According to HSE06, EuCuOSe(100) (space group P4/nmm, tetragonal) (7.8 Å thick) has an electron work function of 4.22 eV.
At the HSE06 level, the point defect Se_Bi in a sheet of CuZnBi (1/8 substitution) (remark: doubtful: it includes the strain energy of another functional's geometry) shows a substitutional energy of -0.64 eV.
At the PBEsol level, the point defect In_Sn in Zr5Sn3Si (space group P6_3/mcm, hexagonal) (1/12 substitution) shows a mean density of states in a window of roughly ±0.4 eV centred on E_F of 0.626 states/eV per atom.
At the BEEF-vdW level, the point defect Sn_In (site 3 of 5) in In5Ga3P4As4 (space group P3m1, trigonal) (1/15 substitution) (remark: doubtful: it includes the strain energy of another functional's geometry) shows a substitutional energy of 0.72 eV.
According to MACE-MPA-0 (machine-learned potential), TaVW4(110) (space group P4/mmm, tetragonal) (8.9 Å thick) has a specific surface energy of 3.04 J/m2.
At the MACE-MPA-0 (machine-learned potential) level, ytterbium orthoniobate (space group I4_1/amd, tetragonal) shows a volume per atom of 15.5 Å³ per atom.
According to PBEsol, the neutral point defect V_Se in a sheet of Ta5Se2 (supercell of 28 atoms, under selenium-rich conditions) has a formation enthalpy of 2.54 eV.
According to PBEsol, Sr4In2Au6Sn7Ge (space group I-42m, tetragonal) has a mean density of states in a window of roughly ±0.4 eV centred on E_F of 0.295 states/eV per atom.
According to r²SCAN, Ni3Pd3C2 (space group C2) has a mass per unit volume of 9.457 g/cc, an average distance from each atom to its closest neighbor of 1.936 angstrom, a unit cell dimension a of 8.429 angstrom, a length of lattice vector b of 4.800 angstrom, a c lattice constant of 5.327 angstrom and an interaxial angle β in the conventional cell of 122.2 deg.
At the r²SCAN level, the point defect W_Ni in FePt2Ni (space group P4/mmm, tetragonal) (1/8 substitution) shows a mean density of states in a window of roughly ±0.4 eV centred on E_F of 0.650 states/eV per atom, a spin polarization around the Fermi energy of -55.03 %, a M_tot per cell of 37.94 μ_B and a largest single-site spin moment (m_max) of 3.482 μ_B.
According to r²SCAN+rVV10, a neutral Se vacancy (next to 3 W) in W3MoSe6Te2 (space group Imm2) (24-atom cell, from the pure elements) has a formation enthalpy of 3.26 eV.
According to DD-r²SCANH, Rb2AgPS4 (space group P-1, triclinic) has a calculated largest E_g near the Fermi energy of 4.499 eV and a calculated energy separation between the highest filled and lowest empty states of 4.499 eV. In experiments on Rb2AgPS4 (P-1), the band gap is 2.6 eV (298 K, diffuse reflectance).